First-principles data

We ran r2SCAN on trigonal NbReS2Se2 (space group #156) and found that its theoretical VBM–CBM gap is 0.00 eV.
When monoclinic GeSi2 (space group #12) ((001)-plane biaxial strain: +3%) is calculated with PET-MAD-S 1.6 (machine-learned potential) (remark: without LO-TO splitting), the highest phonon wavenumber at q = 0 (without LO–TO splitting) is 474 cm^-1.
When monoclinic RuNbO4 (space group #14) is calculated with PBEsol (remark: doubtful), the density of states N(E) averaged over approximately EF ± 0.4 eV is 0.590 states/eV per atom and the degree of spin polarisation around EF is -12.78 %.
When orthorhombic ordered LiSrP0.5As0.5 (space group #25) is calculated with PBE, the S-wave velocity of the polycrystalline material is 2.842 km/s and the elastic-constant Debye temperature TD is 326.6 K.
When hexagonal MgS (space group #186) ((0001)-plane biaxial strain: +2%) is calculated with r2SCAN (remark: without LO-TO splitting), the highest phonon wavenumber at q = 0 (without LO–TO splitting) is 415 cm^-1. Experimentally, unstrained MgS (Fm-3m) has a highest zone-centre phonon of 240 cm⁻¹ (infrared spectroscopy).
We ran PBE on trigonal GaAl2AsSb2 (space group #156) ((11-20)-plane biaxial strain: -1%) and found that its out-of-plane strain normal to (11-20) is 0.612 %.
We ran r2SCAN on monoclinic ordered In0.125Ga0.5Al0.375N (space group #8) (uniaxially strained by +1% along [001]) and found that its me* is 0.21 mₑ.
We ran r2SCAN on GaScO3 (space group R-3c) (on the lattice of InScO3) (remark: without LO-TO splitting) and found that its highest phonon wavenumber at q = 0 (without LO–TO splitting) is 615 cm^-1.
We ran PBEsol on orthorhombic BaSnSTe (space group #25) (same cell size and shape as BaNiSTe) and found that its density of states N(E) averaged over approximately EF ± 0.2 eV is 0.420 states/eV per atom.
We ran PET-OMat-S (machine-learned potential) on monoclinic YAlN2 (space group #5) (remark: without LO-TO splitting) and found that its highest phonon wavenumber at q = 0 (without LO–TO splitting) is 764 cm^-1.
When tetragonal EuBi3 (space group #123) (biaxially strained by +1.5% in the (001) plane, cell otherwise fixed) is calculated with AM05+U, the net spin moment is 0.00 Bohr magnetons per atom.
We ran LDA on a 2D sheet of ScSbSeTe2 (strained +1% along both in-plane axes) (remark: without LO-TO splitting) and found that its highest phonon wavenumber at q = 0 (without LO–TO splitting) is 252 cm^-1.